DFT results

Mo6GaSb in Pm-3, neutral Sb vacancy, 32-atom cell
functional: PBE
average outward movement of the atoms coordinating the defect site: -0.110 Å
largest host-atom relaxation distance: 0.111 Å

trigonal WMoSe3Te in P3m1, neutral W vacancy (V_W), 24-atom cell, μi = μi(pure element)
functional: PET-OMat-S+D3(BJ) (machine-learned potential)
energy of formation: 4.31 eV

trigonal ordered ZnS0.5Se0.5 in P3m1, +3% biaxial strain in the (0001) plane
functional: B3LYP
calculated largest Eg near the Fermi energy: 3.084 eV
calculated gap between the highest occupied and lowest unoccupied levels: 3.084 eV

MgPbZr2S6 in Pm, neutral Pb interstitial, 30-atom cell, from the pure elements
functional: PBEsol
energy of formation: 0.22 eV

rhombohedral CaPbS2 in R-3m
functional: PBEsol
calculated largest Eg near the Fermi energy: 1.576 eV
calculated gap between the highest occupied and lowest unoccupied levels: 1.576 eV

tetragonal Co2FeAl in P4/mmm
functional: MACE-MPA-0 (machine-learned potential)
frequency of the lowest Γ-point optical mode (negative values denote imaginary frequencies): 190.5 cm⁻¹

orthorhombic Ta5Si3 in Fmmm, neutral Si vacancy (V_Si) (10-fold site), 32-atom simulation cell, Si-rich chemical potentials
functional: LDA
energy of formation: 4.49 eV

orthorhombic LiYAlSi2 in Imm2
functional: PBE
atomic volume: 19.2 Å³ per atom

spinel Co2AlO4
functional: PBEsol
atomic volume: 9.7 Å³ per atom

tetragonal CeRuPO in P4/nmm
functional: PBEsol
remark: doubtful
density of states within about 0.2 eV of the Fermi energy: 1.013 states/eV per atom

trigonal MnTe in P-3m1, Zn on the Mn site (Zn_Mn), -3% biaxial strain in the (0001) plane, 1/18 doping
functional: PBEsol
density of states within about 0.4 eV of the Fermi energy: 0.210 states/eV per atom
spin polarization ratio near the Fermi energy: 1.81 %
net spin magnetisation per cell: 4.929 μ_B
maximum local spin moment: 4.088 μ_B

monoclinic SbBr3 in C2/m, freestanding sheet, number of layers: 4
functional: PBE+D3(BJ)
cleaving energy: 0.18 J/m²

tetragonal CuO in P42/mmc, neutral Cu vacancy (V_Cu), 32-atom simulation cell, O-rich chemical potentials
functional: PBEsol
energy of formation: 0.12 eV

BaAg2S2 in P-3m1
functional: PBEsol
unit-cell edge length a: 4.300 Å
lattice parameter c: 7.120 Å
lab value: a = 4.386, c = 7.194 Å (diffraction)

monoclinic GeSi2N4 in Pm
functional: PBE
calculated energy gap: 3.50 eV

rhombohedral In2Ga2AlAs5 in R3m
functional: SevenNet-l3i5 (machine-learned potential)
E_f: -0.31 eV atom⁻¹

w-BN in P63mc, S substituting for N, 1 in 36
functional: PBE+D3(BJ)
remark: doubtful: the moment doesn't fit the electron count, so bands are partly filled on this k-mesh
calculated largest Eg near the Fermi energy: 4.572 eV
calculated gap between the highest occupied and lowest unoccupied levels: 0.000 eV
lab value: undoped BN (hexagonal, P63/mmc): band gap 6.4 eV (approximate)

monoclinic InSe in C2/m, sheet, 1 layer
functional: PBE+D3(BJ)
electron effective mass: 0.33 m_e

trigonal PbSiGe2 in P3m1, neutral Si antisite on the Ge site (Si_Ge) (next to 1 Pb and 3 Si), 32-atom simulation cell
functional: LAK
density of states within about 0.4 eV of the Fermi energy: 0.096 states/eV per atom

stannite Cu2ZnGeSe4 in I-42m, Mg on the Cu site (Mg_Cu), site fraction 1/8
functional: PET-OMat-S (machine-learned potential)
substitution energy: -1.35 eV

ZrNCl, Se on the Cl site (Se_Cl) in a sheet, site fraction 1/8
functional: PBEsol
remark: doubtful
electron work function: 6.63 eV

trigonal FeI2 in P-3m1
functional: LDA
density of states within about 0.4 eV of the Fermi energy: 1.147 states/eV per atom
spin polarization ratio near the Fermi energy: -75.03 %
maximum local spin moment: 3.409 μ_B
lab value: ordered moment 3.7 μB (for Fe)

orthorhombic SrPdAuGe2 in F222
functional: vdW-DF-cx
remark: doubtful: it includes the strain energy of another functional's geometry
energy of mixing ΔE_mix (reference states: SrPd2Ge2 and SrAu2Ge2, both in space group I4/mmm): 4.484 meV atom⁻¹

orthorhombic ordered Zn0.25Cd0.75 in Immm
functional: PBEsol
average distance from Cd to its 12 nearest neighbors: 3.167 Å